DFT results

- B1 TiC: GFN1-xTB (tight binding) average volume per atom 9.8 Å³ per atom [experimental value: volume 10.13 Å³/atom (diffraction)]
- H4 K1 Na3 in Pm-3m, no. 221: GGA-PBEsol average volume per atom 16.2 Å³ per atom
- AlBN2 in P3m1, +2.4% biaxial strain in the (10-10) plane: GGA-PBE average volume per atom 8.6 Å³ per atom
- C in Fd-3m, -1.6% biaxial strain in the (001) plane: PET-OMAD-S (machine-learned potential) average volume per atom 5.5 Å³ per atom [experimental value: unstrained C (Fd-3m): volume 5.67 Å³/atom (diffraction)]
- cristobalite-type BAsO4, (001) plane strained biaxially by +0.5%: GGA-PBEsol average volume per atom 11.7 Å³ per atom [experimental value: unstrained BAsO4 (I-4): volume 11.26 Å³/atom (diffraction)]
- wurtzite MgSe: GGA-PBEsol average volume per atom 26.1 Å³ per atom
- half-Heusler ZrCoSb: LDA average volume per atom 17.8 Å³ per atom
- cubic ZnTe, +1% uniaxial strain parallel to [111]: PBE+D3 average volume per atom 28.6 Å³ per atom [experimental value: unstrained ZnTe (F-43m): volume 28.22 Å³/atom (diffraction)]
- C1 Hf1 N1 Ti1 in P3m1, no. 156: revTPSS average volume per atom 10.9 Å³ per atom
- α-Sn in Fd-3m, +4.5% biaxial strain in the (001) plane: PET-OMAD-S (machine-learned potential) average volume per atom 35.7 Å³ per atom [experimental value: unstrained Sn (Fd-3m): volume 34.19 Å³/atom (diffraction)]
- Ge1 Pd2 Si1 in P4/mmm, no. 123: r²SCAN average volume per atom 15.2 Å³ per atom
- Ga3P2Sb in I-4m2: PET-OMAD-S (machine-learned potential) average volume per atom 22.6 Å³ per atom
- hexagonal WC in P-6m2, at 5 GPa: LDA average volume per atom 10.1 Å³ per atom [experimental value: WC (P-6m2) at ambient pressure: volume 10.32 Å³/atom (diffraction)]
- Ti3InGe in Pm-3m: GGA-PBEsol average volume per atom 20.3 Å³ per atom
- C2 Cr1 in P6222, no. 180: GGA-PBEsol average volume per atom 7.0 Å³ per atom
- zinc-blende ZnS in F-43m, +1.5% biaxial strain in the (001) plane: TPSS average volume per atom 20.0 Å³ per atom [experimental value: unstrained ZnS (F-43m): volume 20.51 Å³/atom (diffraction)]
- MgO in Fm-3m: MACE-MPA-0 (machine-learned potential) average volume per atom 9.6 Å³ per atom [experimental value: volume 9.35 Å³/atom (300 K, diffraction)]
- NaCl-type SrO: PET-OMat-S (machine-learned potential) average volume per atom 17.6 Å³ per atom [experimental value: volume 17.19 Å³/atom (298 K, diffraction)]
- brucite MgH2O2 in P-3m1, +1% biaxial strain in the (0001) plane: LDA average volume per atom 7.5 Å³ per atom [experimental value: unstrained MgH2O2 (P-3m1): volume 8.20 Å³/atom (diffraction)]
- CaGe2 in I4/mmm: r²SCAN average volume per atom 25.0 Å³ per atom
- rock-salt LiCl in Fm-3m, no. 225: PET-OMAD-S (machine-learned potential) average volume per atom 16.2 Å³ per atom [experimental value: volume 17.00 Å³/atom (diffraction)]
- alpha-Al: SCAN average volume per atom 16.1 Å³ per atom [experimental value: volume 16.41 Å³/atom (diffraction)]
- PtCoO2 delafossite: GGA-PBEsol average volume per atom 10.1 Å³ per atom
- Ca1 Ga2 in R-3m, no. 166: GGA-PBEsol average volume per atom 23.7 Å³ per atom